DFT-HSE06 predicts that cubic BAs has a volume of 13.6 Å³ per atom. Measurements on BAs (F-43m) find a volume of 13.63 Å³/atom (diffraction).